DFT results

Task: estimate the r²SCAN result for KRb2TeH (P4/mmm, no. 123) (uniaxial [100] strain of +3%).
Answer: lattice constant c 5.418 Å, density 3.259 g/cm³, mean distance to the nearest neighbour 2.989 Å, shortest distance from H to its first shell of neighbours 2.709 Å, longest distance from H to its first shell of neighbours 2.866 Å and mean transverse strain -0.363 %

Q: What does r²SCAN give for alpha-GeTe (R3m) (-1.6% biaxial strain in the (10-10) plane)?
A: The lattice constant c is 10.84 Å, the density is 6.094 g/cm³, the mean distance to the nearest neighbour is 2.796 Å, the shortest distance from Ge to its first shell of neighbours is 2.796 Å and the longest distance from Ge to its first shell of neighbours is 3.256 Å.
Experiment gives unstrained GeTe (R3m) a density of 6.2 g/cm³. Experiment gives unstrained GeTe (rhombohedral distorted rocksalt, R3m) a = 4.165, c = 10.67 Å (309 K, hexagonal setting, neutron powder diffraction).

Q: What does r²SCAN give for BSiPN4 (R3, no. 146) (+3% (10-10) biaxial strain)?
A: The lattice constant c is 13.96 Å, the density is 2.434 g/cm³, the mean distance to the nearest neighbour is 1.513 Å, the shortest distance from B to its first shell of neighbours is 1.451 Å, the longest distance from B to its first shell of neighbours is 1.477 Å and the strain normal to the (10-10) plane is -1.281 %.